orthorhombic LiGe₂N₃ (Cmc2₁) by HSE06 => calculated largest eigenvalue gap in the neighborhood of the Fermi level 4.378 eV, calculated ε(lowest unoccupied) − ε(highest occupied) 4.378 eV; vs experiment: band gap = 4.16 eV
SrCa2F6 (C2/m) by PBE+D3(BJ) => average volume per atom 14.6 Å^3/atom
trigonal CsKRb₂Zr₂F₁₂ (P3m1) by PET-MAD-S 1.6 (machine-learned potential) => enthalpy of formation -3.70 eV/atom
NdY (R-3m), (11-20) surface, 3.6 Å film by PBE (remark: not the ground state) => ⟨d_NN⟩ 3.556 Å, slab thickness between the outermost nuclei 2.043 Å, shortest interatomic distance d_min 3.488 Å
tetragonal RuIrGaAl (P4mm), (110) face, 8.5 Å film by PBEsol => ⟨d_NN⟩ 2.550 Å, slab thickness between the outermost nuclei 6.663 Å, shortest interatomic distance d_min 2.523 Å
monoclinic AuAlS₃ (Cc) by PBEsol => enthalpy of formation -0.44 eV/atom
Bi3SbSeTe5 (Cm), sheet, 2 layers by rVV10 (remark: doubtful) => IP 5.36 eV
GeSi5N8 (F-43m) by HSE06@PBE => calculated largest eigenvalue gap in the neighborhood of the Fermi level 4.830 eV, calculated ε(lowest unoccupied) − ε(highest occupied) 4.830 eV
cubic ordered Al₀.₇₅In₀.₂₅P (P-43m) by r2SCAN => polycrystalline shear wave velocity 3.906 km s⁻¹, θ_D from the mean sound velocity 464.2 K
Zr₂TeSSe₂, nanosheet by r²SCAN+rVV10 (remark: doubtful: the step to a band edge, which was taken from another method's bands, may not hold here) => conduction band minimum below the vacuum level 5.18 eV
tetragonal ZnAs₂ (zinc diarsenide) (I4₁22) by r2SCAN => average volume per atom 21.5 Å^3/atom; vs experiment: ZnAs2 (P21/c): volume = 23.29 Å³/atom (diffraction)
ilmenite-type manganese metastannate (R-3) by mBJ => largest atomic spin magnetic moment 4.525 Bohr magnetons
monoclinic ordered Mg₀.₂₅Zn₀.₇₅O (Pm), neutral missing Zn atom (V(Zn)) (site 1 of 3), 32-atom cell by PBEsol+D3(BJ) => total spin magnetic moment of the cell 2 Bohr magnetons, largest atomic spin magnetic moment 0.317 Bohr magnetons
cubic La₃Mg (Pm-3m) by PBE (remark: doubtful) => Fermi-surface average of v_F 3.278 10⁵ m/s
monoclinic ScBiSb₂Se₃Te₃ (Pm), nanosheet, 2 layers by HSE06 (remark: doubtful) => IP 5.69 eV
orthorhombic In₃PAs₂ (Imm2), (010) face, 6.3 Å film by PET-OMAD-S (machine-learned potential) => γ_surf 0.57 J m-2
β-elemental tin (I4₁/amd), (110) face, 10.5 Å film by PBEsol => WF 4.25 eV; vs experiment: Sn (β, I41/amd): work function = 4.39 eV (photoelectric threshold)
hexagonal ordered W₀.₅Mo₀.₅Se₂ (P-6m2), neutral missing Se atom (V(Se)) (next to 3 Mo), under -1.2% of biaxial strain in the (0001) plane, 24-atom cell, from the pure elements by PET-OMat-S+D3(BJ) (machine-learned potential) => E_form 3.20 eV
Mg2SnSiO6 (R3) by RPBE (remark: doubtful) => harmonic mean of the directional hole effective masses 2.148 m0
monoclinic TiTa₂W₃ (P2/m), (100) face, 8.4 Å film by r2SCAN (remark: doubtful: it includes the strain energy of another functional's geometry) => γ_surf 3.34 J m-2
hexagonal MoVS₄ (P-6m2), substitutional Fe on the vanadium site (Fe(V)), 1 in 4 by PBE+D3(BJ) => lattice constant a 3.122 Å, unit-cell parameter c 11.82 Å, mean dopant–neighbour distance over the 6 closest atoms 2.282 Å, relative change in mean atomic volume -1.310 %
Hf4Se7Te (Pm), Bi substituting for Se (site 1 of 7), 7.14% Bi by PBE+D3(BJ) (remark: doubtful: the moment doesn't fit the electron count, so bands are partly filled on this k-mesh) => total spin magnetic moment of the cell 0.692 Bohr magnetons, largest atomic spin magnetic moment 0.156 Bohr magnetons
monoclinic RuNiGe₂ (P2₁), (100) face, 14.3 Å film by PET-OMat-S (machine-learned potential) => γ_surf 1.33 J m-2
hexagonal AgAl₃ (P-6m2), (11-20) face, 13.0 Å film by PBE (remark: doubtful: it includes the strain energy of another functional's geometry) => γ_surf 0.90 J m-2